Calculated properties

Q: What does rVV10+SOC give for the (001) alpha-UB2C surface (8.1 Å thick film) (remark: doubtful: it includes the strain energy of another functional's geometry)?
A: The γ_surf is 3.20 J m⁻².

Q: What does PBEsol give for MnFe3Si8 (P4/mmm, tetragonal)?
A: The unit cell dimension a is 2.688 Å and the unit-cell parameter c is 20.44 Å.

Q: What does LDA give for the (100) Sc2Te3 surface (Fddd, orthorhombic) (8.1 Å thick film)?
A: The IP is 5.17 eV.

Q: What does PBEsol give for the (001) Cs2VF4 surface (I4/mmm, tetragonal) (21.9 Å thick film) (remark: not the ground state; doubtful: the k-mesh, or the interpolation on it, may be too coarse)?
A: The magnetization M is 0.43 Bohr magnetons per atom.

Task: estimate the MS-PBEl result for a neutral Sc-on-Zn antisite (next to 3 Ca, 1 Mg, 4 Sc and 6 Zn) in CaMgSc2Zn4 (R-3m) (32-atom cell, from the pure elements) (remark: doubtful: it includes the strain energy of another functional's geometry).
Answer: formation energy 1.65 eV

Q: What does rev-vdW-DF2 give for In(Nb) in NbAs (I4_1md, tetragonal) (1 of 18 replaced) (remark: doubtful: it includes the strain energy of another functional's geometry)?
A: The substitution energy E_sub is 3.22 eV.

Task: estimate the PET-OMat-S (machine-learned potential) result for La3NiAl5 (P-62m, hexagonal).
Answer: E_form -0.45 eV/atom

Task: estimate the HSE06 result for the (100) Rb2VF2Br4 surface (I4/mmm, tetragonal) (11.2 Å thick film) (remark: doubtful: the step to a band edge, which was taken from another method's bands, may not hold here).
Answer: computed energy gap 1.91 eV

Task: estimate the PET-MAD-S 1.6 (machine-learned potential) result for eta-Ti3N2 (R-3m).
Answer: C44 83.42 GPa, Poisson's ratio νH in the Hill approximation 0.274, vL (polycrystal) 8.122 km s⁻¹, shear sound speed (polycrystalline) 4.532 km s⁻¹ and Debye temperature ΘD from the average sound velocity 671.0 K

Q: What does PBEsol give for La substituting for Ca in Ca2RuZn3 (R-3m) (1 in 8)?
A: The substitution energy E_sub is -0.07 eV.

Task: estimate the LDA result for zinc blende MnSe.
Answer: density of states within about 0.4 eV of the Fermi energy 0.598 states/eV per atom, spin polarisation near the Fermi level -55.88 % and maximum site-projected spin moment 4.187 μ_B

Task: estimate the r²SCAN result for V(Zn)^{0} (site 3 of 3) in MgCd2Zn3Te6 (Pmm2, orthorhombic) (24 atoms per supercell) (remark: doubtful).
Answer: cell spin magnetic moment 0.296 μ_B and maximum site-projected spin moment 0.079 μ_B

Task: estimate the PBEsol result for a (10-10) thin film of CrIr5 (~12 Å slab cut parallel to {11-20} of the hexagonal parent structure, with Co occupying the outermost Ir sites) (remark: doubtful).
Answer: density of states within about 0.2 eV of the Fermi energy 1.260 states/eV per atom, spin polarisation near the Fermi level -31.43 % and maximum site-projected spin moment 1.807 μ_B

Task: estimate the MS-PBEl result for Pb3Sn2HgTe6 (Pm) (remark: doubtful: the average over energy may be far from the value at the Fermi level itself, and can even change the other way).
Answer: density of states within about 0.4 eV of the Fermi energy 0.251 states/eV per atom

Task: estimate the HSE06 result for Sc5AsSe5 (C2/m, monoclinic) (remark: doubtful: it includes the strain energy of another functional's geometry).
Answer: E_form -1.87 eV/atom

Q: What does HSE06 give for Mg(Rh)^{0} in CaMg4Rh (Pmma, orthorhombic) (24 atoms per supercell)?
A: The density of states within about 0.4 eV of the Fermi energy is 0.460 states/eV per atom.

Q: What does r²SCAN give for a neutral Hf vacancy in HfZrN2 (Pmmn) (32-atom cell)?
A: The average outward breathing displacement of the defect's nearest neighbours is 0.115 Å and the maximum host-atom displacement Δr_max is 0.127 Å.

Task: estimate the r²SCAN result for double perovskite La2NiRuO6.
Answer: atomic volume 12.3 Å³/atom
When it is measured, the volume is 12.28 Å³/atom (diffraction).

Q: What does GAM give for Sb(P) (site 3 of 3) in La2Ni4GeP3 (Cmm2, orthorhombic) (1 of 9 replaced) (remark: doubtful: it includes the strain energy of another functional's geometry)?
A: The substitution energy E_sub is 0.63 eV.

Task: estimate the PBEsol result for the (010) MgAg5Ga6 surface (C2/m, monoclinic) (13.2 Å thick film).
Answer: γ_surf 0.86 J m⁻²

Q: What does r²SCAN give for Hf5ZrCoIn2 (Amm2, orthorhombic)?
A: The atomic volume is 20.8 Å³/atom.

Task: estimate the rev-vdW-DF2 result for MgSbSe3 (R-3).
Answer: computed energy gap 0.79 eV

Task: estimate the r²SCAN result for BaPtO3 (P6_3mc, hexagonal).
Answer: E_form -1.75 eV/atom

Task: estimate the HISS result for Cd(Zn) in hexagonal ZnTiO3 (25% Cd doping).
Answer: computed max. energy gap near EF 5.603 eV and computed ε(lowest unoccupied) − ε(highest occupied) 5.603 eV
Measurements on undoped ZnTiO3 (R-3) find a band gap of 3.06 eV.